Within MACE-MPA-0 (machine-learned potential), SrAu<sub>2</sub>Zn<sub>2</sub> (I4/mmm) is found to have a lowest optical phonon frequency at Γ (imaginary shown as negative) of 51.27 cm^-1.
Within r²SCAN, AgTlGeF<sub>6</sub> (P312) (biaxially strained by -3% in the (0001) plane) is found to have an E<sub>strained</sub> − E<sub>unstrained</sub> of 6.771 meV per atom and a half-trace of the in-plane stress tensor (compression negative) of -1.991 GPa.
ordered CdBeS<sub>1.5</sub>Se<sub>0.5</sub> (Pmm2) was studied in PBEsol (remark: doubtful), where its hole eff. mass (directional harmonic avg.) equals 0.404 m_0.
ordered NaAgCl<sub>1.5</sub>Br<sub>0.5</sub> (P4/mmm) was studied in PBEsol, where its static dielectric constant equals 12.4.
Within HSE06, B2 FeAl (remark: doubtful; without LO-TO splitting) is found to have a highest-frequency Γ mode without LO–TO splitting of 328 cm^-1.
Al<sub>3</sub>BN<sub>2</sub>As<sub>2</sub> (P3m1) (using the Al<sub>3</sub>BN<sub>2</sub>P<sub>2</sub> cell parameters) was studied in rMS-RPBEl, where its average DOS within approximately ±0.2 eV of the Fermi level equals 0.124 states/eV per atom.
Within PBEsol+DMFT, Nb2S (P4/nmm) (+1% uniaxial strain along [110]) is found to have a theoretical band gap of 0.00 eV.
BeHgZnS3 (Imm2) was studied in r2SCAN+D4, where its lowest optical phonon frequency at Γ (imaginary shown as negative) equals 32.54 cm^-1, its mean clamped-ion dielectric constant equals 6.261 and its static refractive index n(0) averaged over directions equals 2.502.
TiHfCN (I-4m2) was studied in PBEsol, where its formation energy per atom equals -1.43 eV per atom.
MoNi<sub>3</sub>Zn<sub>2</sub> (P4/mmm) was studied in LDA, where its average DOS within approximately ±0.2 eV of the Fermi level equals 0.603 states/eV per atom.
ordered Al<sub>0.5</sub>Ga<sub>0.5</sub>Sb<sub>0.25</sub>As<sub>0.75</sub> (Pmm2) was studied in HSE06, where its atomic volume equals 24.4 Å^3/atom.
alpha-PbO (P4/nmm) (+3% uniaxial strain along [001], other dimensions held) was studied in HSE06, where its theoretical minimum direct band gap equals 3.136 eV. Experimentally, unstrained PbO (P4/nmm) has a smallest direct gap of 2.84 eV (300 K, optical absorption).
NbZn2Ag (P4/mmm) was studied in LDA, where its formation energy per atom equals -0.09 eV per atom.
InGeSb (Cm) (on the lattice of InGeBi) was studied in HSE06, where its average DOS within approximately ±0.2 eV of the Fermi level equals 0.488 states/eV per atom and its avg. Fermi velocity v<sub>F</sub> equals 9.509 10⁵ m/s.
Within LDA, Be<sub>2</sub>PN<sub>3</sub> (Cmc2<sub>1</sub>) is found to have an atomic volume of 7.7 Å^3/atom.
double perovskite Sr2AlTaO6 (Fm-3m) (+3% biaxial strain in the (110) plane) was studied in optB88-vdW, where its E<sub>strained</sub> − E<sub>unstrained</sub> equals 23.69 meV per atom and its half-trace of the in-plane stress tensor (compression negative) equals 10.03 GPa.
Zr<sub>2</sub>CoNi (P2<sub>1</sub>/m) (biaxially strained by +0.5% in the (001) plane) was studied in EAM (force field) (remark: doubtful: it relaxed to a cell whose proportions differ from the given one's by over 8%; without LO-TO splitting), where its highest-frequency Γ mode without LO–TO splitting equals 274 cm^-1.
Within r²SCAN, PdAu<sub>2</sub> (C2/m) (remark: without LO-TO splitting) is found to have a highest-frequency Γ mode without LO–TO splitting of 172 cm^-1.
MnCuGa (P6<sub>3</sub>/mmc) was studied in PBEsol, where its average DOS within approximately ±0.2 eV of the Fermi level equals 0.580 states/eV per atom, its spin polarisation of the electronic states near the Fermi level equals -32.46 %, its Voigt–Reuss–Hill shear modulus equals 72.40 GPa, its Hill Young's modulus E<sub>H</sub> equals 184.4 GPa, its C<sub>11</sub> equals 251.6 GPa and its C<sub>12</sub> equals 103.9 GPa.
CuNi<sub>3</sub> (Fmmm) was studied in HSE06, where its magnetic moment equals 0.61 μ_B/atom.
BaPdGe<sub>3</sub> (I4mm) (-1% axial strain in the [110] direction) was studied in HISS, where its average DOS within approximately ±0.2 eV of the Fermi level equals 0.307 states/eV per atom, its E<sub>strained</sub> − E<sub>unstrained</sub> equals 0.784 meV per atom and its uniaxial stress (+ tensile, − compressive) equals -1.113 GPa.
chalcopyrite ZnSiN<sub>2</sub> was studied in HSE06, where its theoretical minimum direct band gap equals 4.784 eV.
Cu2MnI4 (I-42m) (on the lattice of Cu2CoI4) was studied in LDA, where its largest single-site spin moment (m<sub>max</sub>) equals 4.576 μB.
HfZrTiMnAl<sub>3</sub> (P3m1) was studied in SevenNet-l3i5 (machine-learned potential), where its formation energy per atom equals -0.31 eV per atom.